As measured, RbAsO2 (Pbcm) has a volume of 19.13 Å³/atom (diffraction). RbAsO2 in Pbcm was studied in r2SCAN meta-GGA, where its volume per atom equals 19.9 Å^3/atom. Within HSE06 + SOC, positive charge carriers (holes) in Zn2InAsO6 in C2/c is found to have a Seebeck coefficient at 900 K and a carrier concentration of 1e+18 cm⁻³ of 880 μV/K, a Seebeck coefficient at 900 K and a carrier concentration of 1e+19 cm⁻³ of 682 μV/K, a Seebeck coefficient at 900 K and a carrier concentration of 1e+20 cm⁻³ of 484 μV/K and a Seebeck coefficient at 900 K and a carrier concentration of 1e+21 cm⁻³ of 289 μV/K. Within r2SCAN meta-GGA, Ti3Pt4Bi2Sb2 in I-42m is found to have a highest polar longitudinal optical phonon frequency of 264 cm^-1. Within r2SCAN meta-GGA, ramanite-(Rb) (RbB5O6(OH)4·2H2O) (remark: signs depend on the cell's orientation) is found to have a nonlinear optical coefficient d33 of -0.12 pm/V, a nonlinear optical coefficient d31 of 0.02 pm/V and a nonlinear optical coefficient d32 of 0.00 pm/V. Within r²SCAN+rVV10 and r²SCAN, Zn2TeSe in I-42d is found to have a position of the strongest infrared absorption band of 197 cm^-1, a maximum IR mode intensity of 212 km/mol, a sum of IR intensities of 637 km/mol and a highest polar longitudinal optical phonon frequency of 235 cm^-1. Within r2SCAN meta-GGA, monoclinic Ba2MgSi2O7 (T/K = 300) is found to have a κ_L along a in a single 100 nm grain of 3.3 W m-1 K-1, a b-axis lattice thermal conductivity of a single 100 nm grain of 1.6 W m-1 K-1 and a single-grain lattice thermal conductivity κ_l (c axis, 100 nm grain) of 3.4 W m-1 K-1. Within r2SCAN meta-GGA, orthorhombic NiGe in Pnma is found to have a maximum phonon wavenumber of 284 cm^-1, a mean vibrational frequency of 185 cm^-1, a first-moment Debye temperature of 355 K, a width of the largest phonon bandgap of 0 cm^-1, a vibrational zero-point energy of 34.5 meV atom⁻¹ and a specific heat c_v at 298 K of 0.354 J/g·K. Ba7Nb(BO3)6 in R-3 (at 300 K) was studied in r2SCAN meta-GGA, where its κ_L along a in a single 100 nm grain equals 0.89 W m-1 K-1, its b-axis lattice thermal conductivity of a single 100 nm grain equals 0.89 W m-1 K-1 and its single-grain lattice thermal conductivity κ_l (c axis, 100 nm grain) equals 1.0 W m-1 K-1. Gd5Mo2O12 in P1 was studied in HSE06 hybrid DFT, where its clamped-ion dielectric permittivity ε(∞) equals 4.60, its refractive index equals 2.14, its birefringence equals 0.320, its normal-incidence reflectance below the band gap equals 0.133 and its electronic polarisability equals 34.1 Å³ per formula unit. molysite (FeCl3) in R-3 (at 600 K) was studied in r²SCAN+U+rVV10, where its cubic anharmonic force as a percentage of the harmonic force at classical thermal displacements equals 26, its percentage contribution of four-phonon processes to the scattering of heat-carrying phonons equals 19 and its percentage of κ_lat carried by phonon coherences equals 15. N-type carriers in LuCuSn in P63mc was studied in r²SCAN + SOC (remark: The undoped crystal's own electrons and holes change the coefficient by 10 μV/K or more up to 10²¹ per cm³ at 300 K, up to 10²¹ at 600 K and up to 10²¹ at 900 K, and the second set's often at heavier doping and lower temperature too. Those values hang on the overlap, and on giving electrons and holes the same relaxation time. r2SCAN can close a real gap. HSE06 gives these bands no gap), where its maximum PF/τ at 300 K equals 1.6 ×10¹⁰ W/(m K² s), its maximum PF/τ at 600 K equals 6.3 ×10¹⁰ W/(m K² s) and its maximum PF/τ at 900 K equals 13 ×10¹⁰ W/(m K² s). Within r2SCAN meta-GGA, Ba2LaF6 in Immm (T/K = 300) is found to have a lattice thermal conductivity (k_L) of 3.0 W m-1 K-1, a lattice contribution to thermal conductivity in the isotopically pure limit of 3.0 W m-1 K-1, a lattice thermal conductivity including grain-boundary scattering (100 nm grains) of 2.1 W m-1 K-1, a lattice thermal diffusivity α_L of 1.5 mm²/s, a C_V per unit volume of 2.05 MJ/(m³ K) and an anharmonic phonon line width in % of frequency (heat-capacity-weighted average) of 4.6. Within r2SCAN meta-GGA, Ca4SmO(BO3)3 in Cm (remark: signs depend on the cell's orientation) is found to have a lattice-mediated part of the Pockels coefficient r42 of -1.20 pm/V, a lattice-mediated part of the Pockels coefficient r62 of -0.50 pm/V, a lattice-mediated part of the Pockels coefficient r31 of 0.67 pm/V, a lattice-mediated part of the Pockels coefficient r33 of 0.77 pm/V, a lattice-mediated part of the Pockels coefficient r21 of -0.32 pm/V and a lattice-mediated part of the Pockels coefficient r53 of 0.45 pm/V. Zn2CoTa2O8 in C2/c was studied in r²SCAN+U and HSE06, where its highest polar longitudinal optical phonon frequency equals 847 cm^-1. Within r2SCAN meta-GGA, tetragonal YOF is found to have a sum of the 0 K compliance matrix elements S11 and S12 of 3.15 1/TPa, a S13 at 0 K of -0.77 1/TPa and a S33 at 0 K of 4.36 1/TPa. Within r²SCAN + SOC, PtCr2O8 in C2/m (remark: The undoped crystal's own electrons and holes change the coefficient by 10 μV/K or more up to 10¹⁹ per cm³ at 900 K, and the second set's often at heavier doping and lower temperature too. Those values, of which some even have their sign reversed, hang on the gap, and on giving electrons and holes the same relaxation time. r2SCAN usually makes a gap too narrow. HSE06 gives these bands a gap of 2.12 eV) is found to have a S_undoped(600 K) of -286 μV/K and a S_undoped(900 K) of -207 μV/K.